AM05 run on Zn3Au4Hf (space group P4/mmm) finished: volume = 16.2 A^3/atom
MS-B86bl run on AuMg5 (space group P4/mmm) finished: volume = 21.7 A^3/atom
OFR2 run on NaCl-type BaTe finished: volume = 42.0 A^3/atom; vs experiment: volume = 42.62 Å³/atom (diffraction)
hybrid DFT (HSE06) run on ordered Sn0.4Si0.1Ge0.5 (space group Imm2), -3% (010) biaxial strain finished: volume = 26.0 A^3/atom